DFT results

(100) ZrP$_{2}$ surface [I4/mcm, No. 140]
functional: r2SCAN
vacuum work function: 5.43 eV

NiTe [Cmcm]
functional: r2SCAN
cell volume per atom: 19.5 Å3/atom
experiment: NiTe (P63/mmc): volume 18.45 Å³/atom (diffraction)

Th$_{2}$Sc$_{2}$CN$_{3}$ [R$\bar{3}$m, No. 166]
functional: the RPA on formation and cohesion (on r2SCAN's orbitals)
energy of formation from the elements within the RPA: -1.32 eV/atom

(123) ZnCuAgGeS$_{4}$ surface [I$\bar{4}$, No. 82]
functional: r2SCAN
remark: may be polar
surface energy γ: 0.58 J/m²

Al$_{2}$Ca$_{2}$SiO$_{7}$ [P2$_{1}$2$_{1}$2$_{1}$, No. 19]
functional: an estimate of Ce³⁺'s light (r2SCAN+U ΔSCF and a learned potential's force constants, scaled to measurement)
estimated photon energy of 5d → 4f emission from trivalent cerium: 3.18 eV

Sn$_{3}$Be$_{2}$Se$_{3}$S$_{3}$Cl$_{4}$ [P2/m, No. 10]
functional: HSE06
theoretical VBM–CBM gap: 1.40 eV

lithium terbium tetraphosphate [C2/c]
functional: r2SCAN
G: 39 GPa
modulus of elasticity in tension: 96 GPa

Al$_{2}$RhLi [Fm$\bar{3}$m, No. 225]
functional: r2SCAN+rVV10
G: 67 GPa
modulus of elasticity in tension: 172 GPa

CaCdTe2 [R-3m]
functional: G₀W₀@r2SCAN (with r2SCAN's spin-orbit coupling added)
theoretical G0W0+SOC direct band gap: 2.65 eV
smallest vertical gap minus band gap by single-shot GW including spin-orbit effects: 0.30 eV

Ti21W2O48 [Pmm2]
functional: r2SCAN+U
cell volume per atom: 10.6 Å3/atom

(110) Zn$_{7}$CdRh$_{8}$Sb$_{8}$ surface [Fm$\bar{3}$m, No. 225]
functional: r2SCAN+rVV10
surface energy γ: 1.17 J/m²

(100) Ti$_{4}$O$_{3}$N surface [Pm$\bar{3}$m, No. 221]
functional: r2SCAN
surface energy γ: 1.06 J/m²